{"compound": "Ba2MnSeO6", "space_group": "P4/mmm, tetragonal", "system": "with the lattice vectors of Ba2MnTeO6", "method": "DFT-HSE06", "net spin moment [μB per atom]": 0.36}
{"compound": "VMoB2", "space_group": "Pm, monoclinic", "method": "DFT-r2SCAN", "length of lattice vector a [Å]": 3.100, "unit-cell parameter b [Å]": 3.025, "cell length c [Å]": 4.408, "density [g/cm^3]": 7.228, "mean distance to the closest neighbouring atom [Å]": 2.046}
{"compound": "MgPbSSe", "space_group": "P-6m2, hexagonal", "system": "under biaxial strain of +1.6% in the (0001) plane, other dimensions fixed", "method": "HSE06@PBE", "calculated minimum direct energy gap [eV]": 1.383}
{"compound": "Cr2Hf2C3", "space_group": "R3m, rhombohedral", "method": "vdW-DF-C09", "DOS within ~0.2 eV of EF [states/eV per atom]": 0.286}
{"compound": "Ti2CSb", "space_group": "P63/mmc", "method": "DFT-r2SCAN", "DOS within ~0.2 eV of EF [states/eV per atom]": 0.659, "VRH shear modulus G [GPa]": 57.80, "polycrystalline Young's modulus (Hill) [GPa]": 153.0, "C11 [GPa]": 208.1, "C12 [GPa]": 151.6, "C13 [GPa]": 85.59}
{"compound": "TaSn2PtSe8", "space_group": "P3m1, trigonal", "method": "r2SCAN+rVV10", "length of lattice vector a [Å]": 3.721, "cell length c [Å]": 24.27, "density [g/cm^3]": 7.106, "mean distance to the closest neighbouring atom [Å]": 2.632}
{"compound": "In2AlSb3", "space_group": "Cmmm, orthorhombic", "method": "DFT-HSE06", "remark": "doubtful: it includes the strain energy of another functional's geometry", "total energy with respect to the I4/mmm-ordered phase [meV/atom]": 2.798}
{"compound": "Nb5V2", "space_group": "I4/mmm, tetragonal", "system": "-3.6% (001) biaxial strain", "method": "DFT-r2SCAN", "strain perpendicular to the (001) plane [%]": 4.105}
{"compound": "Ni2MoS2Se4", "space_group": "P3m1, trigonal", "method": "rVV10", "V/N [Å^3/atom]": 19.8}
{"compound": "w-InN", "method": "vdW-DF3-opt1", "formation enthalpy [eV/atom]": -0.09, "measured": "formation enthalpy -21 kJ/mol, or -0.109 eV/atom (wurtzite, 298 K)"}
{"compound": "CH3F2NOS", "space_group": "P-1", "method": "r2SCAN+D3(BJ)", "calculated minimum direct energy gap [eV]": 5.730}
{"compound": "MgZn3S3Te", "space_group": "P3m1, trigonal", "method": "DFT-PBEsol", "V/N [Å^3/atom]": 22.2}
{"compound": "Mn2NiAl3", "space_group": "P4/mmm, tetragonal", "method": "DFT-PBEsol", "V/N [Å^3/atom]": 12.3}
{"compound": "Y6CoBiSb", "space_group": "P-6", "system": "+1% biaxial strain in the (10-10) plane", "method": "DFT-r2SCAN", "V/N [Å^3/atom]": 27.7}
{"compound": "RhNi4", "space_group": "I4/mmm, tetragonal", "method": "TASK", "net spin moment [μB per atom]": 0.78}
{"compound": "AgLiIn2Te4", "space_group": "I-4, tetragonal", "method": "r2SCAN0", "calculated minimum direct energy gap [eV]": 2.468}
{"compound": "ZrGeO4", "space_group": "I-4m2, tetragonal", "method": "DFT-PBEsol", "B0 [GPa]": 180, "measured": "ZrGeO4 (I41/a): bulk modulus 238 GPa"}
{"compound": "CeMnCuGe2", "space_group": "I-4m2, tetragonal", "method": "DFT (LDA)", "net spin moment [μB per atom]": 0.70}
{"compound": "Cs4Ag2PAs", "space_group": "Amm2", "system": "+0.8% biaxial strain in the (100) plane", "method": "DFT-r2SCAN", "V/N [Å^3/atom]": 36.4}
{"compound": "fergusonite YNbO4", "system": "-0.75% (010) biaxial strain", "method": "CHGNet 0.3.0 (machine-learned potential)", "V/N [Å^3/atom]": 12.7, "measured": "unstrained YNbO4 (C2/c): volume 12.36 Å³/atom (diffraction)"}
{"compound": "Cs2Rb2HgSb2", "space_group": "R-3m", "method": "DFT-PBEsol", "remark": "without LO-TO splitting", "highest Γ-point phonon frequency [cm-1]": 188}
{"compound": "RbSeO2F", "space_group": "P21/m, monoclinic", "method": "HSE06+BSE", "binding energy Eb of the lowest-energy direct exciton [eV]": 2.877, "optical gap (lowest bright exciton) [eV]": 2.344}
{"compound": "Sc2VAsO8", "space_group": "I-4", "system": "+2% uniaxial strain along [001]", "method": "DFT-r2SCAN", "remark": "doubtful", "directionally averaged hole effective mass (harmonic mean) [m_e]": 2.573}
{"compound": "InGaAl2P4", "space_group": "R3m", "method": "SevenNet-l3i5 (machine-learned potential)", "V/N [Å^3/atom]": 22.1}
{"compound": "Ta3PbC", "space_group": "Cmcm, orthorhombic", "method": "DFT (LDA)", "DOS within ~0.2 eV of EF [states/eV per atom]": 0.558}
{"compound": "Ni", "space_group": "R-3m, rhombohedral", "method": "DFT-HSE06", "DOS within ~0.2 eV of EF [states/eV per atom]": 0.313, "spin polarization near EF [%]": -33.13, "maximum local spin moment [μ_B]": 1.040, "measured": "Ni (fcc, Fm-3m): ordered moment 0.6 μB (for Ni, 0 K, neutron diffraction)"}
{"compound": "Hf4Si2CN", "space_group": "P-3m1, trigonal", "method": "DFT-r2SCAN", "formation enthalpy [eV/atom]": -1.02}
{"compound": "GaScN2", "space_group": "P-3m1, trigonal", "method": "r2SCAN+rVV10", "B0 [GPa]": 181}
{"compound": "Cd2PCl", "space_group": "R3m, rhombohedral", "method": "DFT-r2SCAN", "V/N [Å^3/atom]": 28.0}
{"compound": "InVF6", "space_group": "Fm-3m, cubic", "system": "with the lattice vectors of LuVF6", "method": "TPSS", "spin polarization near EF [%]": 100, "maximum local spin moment [μ_B]": 1.851}
{"compound": "CaTiBr5", "space_group": "C2/c", "method": "DFT-HSE06", "formation enthalpy [eV/atom]": -1.77}
{"compound": "CdTiN2", "space_group": "I-42d, tetragonal", "method": "DFT-r2SCAN", "lowest optical-branch frequency at the BZ center (negative for an imaginary mode) [cm-1]": 108.0}